| compound | symmetry | system | functional | remark | result | expt. |
|---|---|---|---|---|---|---|
| Fe4Co5 | I4/mmm | (001) surface | DFT (r2SCAN) | - | surface energy per unit area 2.78 J/m2 | - |
| SrGaAlSe4(100) slab | P4/nbm | - | DFT (r2SCAN) | - | surface energy per unit area 0.26 J/m2 | - |
| Zn2GeO4 | Pnma | - | DFT (r2SCAN) | - | formation enthalpy -1.72 eV per atom | - |
| ZnGeAsP | I212121 | - | r2SCAN+rVV10 | - | interband spacing to the next-higher band at the electron band edge 0.07 eV; minimum VB1–VB2 splitting over states near the VBM 0.01 eV; mh* along the lightest direction 0.35 m0; largest principal effective mass of holes 0.38 m0; abs(Ev↑ − Ev↓) 0.00 eV; VB1–VB2 splitting at the VBM 0.04 eV | - |
| CdBe4Te5(101) slab | I-4m2 | - | r2SCAN+rVV10 | may be polar | surface energy per unit area 0.58 J/m2 | - |
| TiGeSb | P4/nmm | - | DFT (r2SCAN) | - | incompressibility 107 GPa | - |
| Nb2MoO8 | P1 | zirconium on the niobium site | r2SCAN, against HSE06's band edges | - | donor ionization energy 2.05 eV; deepest defect level measured from the nearest band edge 1.24 eV; acceptor ionization energy ΔEA from the valence band edge 1.24 eV; classical capture barrier 0.21 eV; acceptor-related emission peak energy 1.01 eV | - |
| MnSn(0001) slab | P6/mmm | - | DFT (r2SCAN) | - | surface energy per unit area 0.85 J/m2 | - |
| La4Mg3Sn(0001) slab | R-3m | - | r2SCAN+rVV10 | - | surface energy per unit area 0.99 J/m2 | - |
| TiNi2Rh | P4/mmm | - | DFT (r2SCAN) | - | mass density 9.03 g/cm^3; energy relative to competing phases -13 meV/atom; energy of cohesion 5.41 eV per atom; total density of states (TDOS) at EF 0.46 per eV per atom | - |
| Ti4N5(001) slab | I4/m | - | RPBE | - | ΔE_ads of undissociated H2O at the RPBE level -0.41 eV | - |
| Ca4Al6O13 | I-43m | (111) surface | DFT (r2SCAN) | may be polar | surface energy per unit area 1.55 J/m2 | - |
| BiSbTe3 | R3m | - | hybrid DFT (HSE06) | - | calculated Eg (direct) 0.65 eV | - |
| RbTb2Ag3Te5 | Cmcm | - | r2SCAN+rVV10 | - | mean atomic volume 30.2 Å³ per atom | volume 30.29 Å³/atom (293 K, diffraction) |
| CsScSe2 | R-3m | - | r2SCAN+rVV10 | - | incompressibility 45 GPa | - |
| Tb4P3S | I4/mmm | - | r2SCAN+rVV10 | 4f levels left out | calculated bandgap energy 0.00 eV | - |
| SrZnO2 | Pnma | lithium interstitial | DFT (r2SCAN) | may include the filling of a band | single-atom lithium binding energy in the host -1.44 eV; intercalation voltage for one added Li atom -1.44 V | - |
| HfTi4N4 | I4/m | - | DFT (r2SCAN) | - | mean atomic volume 10.9 Å³ per atom | - |
| Ga2SeS5(01-1) slab | P1 | - | r2SCAN+rVV10 | perhaps lowered by a distortion | surface energy per unit area 0.37 J/m2 | - |
| La2Ga2Ge | Cmcm | - | DFT (r2SCAN) | - | shear modulus 46 GPa; elastic modulus (E) 113 GPa | - |
| Mo8Zn56F | F-43m | no spin | DFT (r2SCAN) | - | mass density 7.97 g/cm^3; energy of cohesion 2.00 eV per atom; total density of states (TDOS) at EF 0.278 per eV per atom | - |
| zircon-type YPO4 | - | - | hybrid DFT (HSE06) | - | calculated Eg (direct) 8.05 eV; calculated band gap in the presence of spin-orbit coupling 7.84 eV; mass density 4.25 g/cm^3; energy relative to competing phases -173 meV/atom | optical gap 8.55 eV (powder, 7 K, exciton peak in VUV luminescence excitation spectrum), density 4.31 g/cm³ |
| RbFe2P2 | I4/mmm | interstitial Si | DFT (r2SCAN) | may include the filling of a band | single-atom silicon binding energy in the host -2.55 eV | - |
| tetragonal Ru2Ge3 | - | cobalt interstitial | DFT (r2SCAN) | - | single-atom cobalt binding energy in the host -1.67 eV; ΔV on adding one Co atom 10.7 Å^3; net spin moment change of the simulation cell after inserting one cobalt atom 1 μB | - |